Calculated properties

With r2SCANh, we obtain for TlCl [Pm-3m] a total magnetic moment per atom of 0.00 Bohr magnetons per atom.
Calculations on Na2ZnSe2 [Ibam] with r2SCAN yield a crystal density of 3.79 g/cc, an energy relative to the most stable decomposition products of 6 meV per atom and a cohesive energy of the solid of 2.85 eV/atom.
Calculations on (C4H4N2)(C2Br4) [P-1] with r2SCAN+rVV10 yield a V/N of 15.9 Å³ per atom.
With r2SCAN, we obtain for KAgC2 [P4/mmm] a V/N of 23.9 Å³ per atom.
Calculations on Mn2Ni4InSn [R-3m] with PBE yield an E_f of -0.11 eV/atom.
With r2SCAN, we obtain for Na3AlAs2 [Ibam] a crystal density of 2.83 g/cc, an energy relative to the most stable decomposition products of -42 meV per atom and a cohesive energy of the solid of 2.76 eV/atom. As measured, it has a density of 2.8 g/cm³ (orthorhombic, calculated from lattice parameters, X-ray).
Calculations on BaSr3SbI5 [P2/m] with r2SCAN+rVV10 yield a V/N of 45.2 Å³ per atom.
With r2SCAN, we obtain for Cs2KYI6 [Fm-3m] a V/N of 51.0 Å³ per atom.
Calculations on KH [Fm-3m] with r2SCAN yield a theoretical Eg^dir of 3.88 eV.
With r2SCAN, we obtain for silicane (SiH) [P-3m1] a total magnetic moment per atom of 0.00 Bohr magnetons per atom.
Calculations on Tl2SeBr4 [I4/mmm] with HSE06 yield a theoretical band gap of 2.12 eV.
With PBE, we obtain for La3Pt2 [P4/mbm] a crystal density of 9.80 g/cc, an energy relative to the most stable decomposition products of 41 meV per atom, a cohesive energy of the solid of 5.68 eV/atom and a density of states at the Fermi energy of 0.93 per eV per atom.
Calculations on La2MgGe2 [P4/mbm] with r2SCAN yield a crystal density of 5.68 g/cc, an energy relative to the most stable decomposition products of -24 meV per atom, a cohesive energy of the solid of 4.32 eV/atom and a density of states at the Fermi energy of 0.34 per eV per atom.
Calculations on IrBi2 [P21/c] with r2SCAN+rVV10 yield an E_f of -0.06 eV/atom.
With r2SCAN, we obtain for NdNi2Si2 [I4/mmm] (remark: 4f levels left out) a theoretical band gap of 0.00 eV.
With r2SCAN, we obtain for ThIrAl [Pnma] a V/N of 20.6 Å³ per atom.
Calculations on SmSbTe [P4/nmm] with r2SCAN+rVV10 yield a crystal density of 7.62 g/cc, an energy relative to the most stable decomposition products of -102 meV per atom and a density of states at the Fermi energy of 0.21 per eV per atom.
With PBE, we obtain for Ag2MnSnSe4 [I-42m] a V/N of 27.5 Å³ per atom.
With r2SCAN+rVV10, we obtain for Ba2SnOS3 [P21/m] an E_f of -1.84 eV/atom.
With r2SCAN, we obtain for ThRhGe [P-62m] a theoretical band gap of 0.00 eV.
Calculations on SrAlTaO5 [C2/c] with DD-r2SCANH with spin-orbit coupling yield a lowest direct band-to-band transition energy minus band gap in DD-r2SCANH of 0.09 eV.
Calculations on Co2TaWO8 [P2] with r2SCAN+U yield a V/N of 10.9 Å³ per atom.
Calculations on Cs3NiO2(O2)2 [P-1] with r2SCAN+U yield a crystal density of 4.05 g/cc and an energy relative to the most stable decomposition products of 4 meV per atom.
With r2SCAN+U, we obtain for K2FeO3 [C2/c] a V/N of 15.7 Å³ per atom.
With r2SCAN+U, we obtain for Fe7V3O16 [Cm] a V/N of 10.7 Å³ per atom.
Calculations on ε-Ag2V4O11 [C2/m] with r2SCAN yield a V/N of 12.3 Å³ per atom. In experiments on it, the volume is 12.13 Å³/atom (diffraction).
With r2SCAN+rVV10, we obtain for CsTlCl3 [Fm-3m] a crystal density of 4.37 g/cc, an energy relative to the most stable decomposition products of 18 meV per atom and a cohesive energy of the solid of 3.03 eV/atom.
Calculations on CoFeCrS4 [P4122] with r2SCAN yield a largest atomic magnetic moment of 3.69 Bohr magnetons, a saturation magnetisation μ_0M_s of 0.47 T, an abs((N_↑ − N_↓)/(N_↑ + N_↓)) at EF of 9 % and a FM stabilisation energy against the most favourable competing order of -103 meV per magnetic atom.
With r2SCAN+rVV10, we obtain for Li2MgF4 [Cmmm] (spin polarisation off) a theoretical band gap of 8.89 eV.
With r2SCAN, we obtain for RbBiF4 [I41md] a theoretical band gap of 5.47 eV.
With r2SCAN, we obtain for Li4Zn2GeSi [P-6m2] a total magnetic moment per atom of 0.00 Bohr magnetons per atom.
With PBE, we obtain for Rb2CuAlCl6 [C2] a V/N of 37.0 Å³ per atom.